Mn2ZnAs2 (Ibam); r2SCAN meta-GGA; bulk modulus: 50 GPa
Ti6CN3 (P2_1/m); r2SCAN meta-GGA; bulk modulus: 214 GPa
CuVMoI6 (Fdd2); r²SCAN+U+rVV10; bulk modulus: 15 GPa
Na2ZnSn (P6_3/mmc); r²SCAN+rVV10; bulk modulus: 30 GPa
LiPd4Be3 (Im-3m); r2SCAN meta-GGA; bulk modulus: 165 GPa
chromium aluminum carbide MAX phase (P6_3/mmc); DFT (PBEsol); bulk modulus: 203 GPa [experiment: bulk modulus 166 GPa (compression in a diamond-anvil cell)]
Na2CoSn5 (C2); r2SCAN meta-GGA; bulk modulus: 38 GPa
Zr3Co4Si4 (I4/mmm); r2SCAN meta-GGA; bulk modulus: 186 GPa